Compound, Symmetry, Method, Remark, Result, lab value
h-YInO3, -, DFT (r2SCAN), -, volume 14.0 Å³/atom, volume 13.86 Å³/atom (diffraction)
InVO4, Cmcm, PBE+D3, -, isotropic shear modulus 41.3 GPa; isotropic Young's modulus 106 GPa; isotropic Poisson's ratio 0.278; elastic constant C11 197 GPa; elastic constant C12 61.9 GPa; elastic constant C13 69.8 GPa, -
Rb5Li6B11O22, "C2, no. 5", r2SCAN+rVV10, -, cohesive energy 5.85 eV per atom, -
sillenite Bi12GeO20, -, DFT (LDA), -, isotropic shear modulus 37.8 GPa; isotropic Young's modulus 96.1 GPa; isotropic Poisson's ratio 0.270; elastic constant C11 141 GPa; elastic constant C12 33.9 GPa; elastic constant C13 33.9 GPa, "shear modulus 32 GPa, Young's modulus 82 GPa, Poisson's ratio 0.216 (cubic, single crystal, 295 K, Hill average of single-crystal constants, adiabatic, resonance), C11 128 GPa (single crystal, constant electric field), C12 30.5 GPa (single crystal, constant electric field)"
Li2SiO3, "Cmc21, no. 36", DFT-PBEsol, -, volume 9.8 Å³/atom, volume 9.84 Å³/atom (diffraction)
Ba(IO3)2·H2O, C2/c, DFT-PBEsol, -, formation energy -1.12 eV/atom, "formation enthalpy -1337 kJ/mol for Ba(IO3)2(H2O) (monoclinic, 298 K)"
HoPt3, "Pm-3m, no. 221", OFR2, -, formation energy -1.09 eV/atom, -
Ti2AlC MAX phase, "P63/mmc, no. 194", r2SCAN-L, "the same as without the splitting, since it is a metal in r²SCAN-L", highest phonon at Γ with LO-TO splitting 641 cm⁻¹, -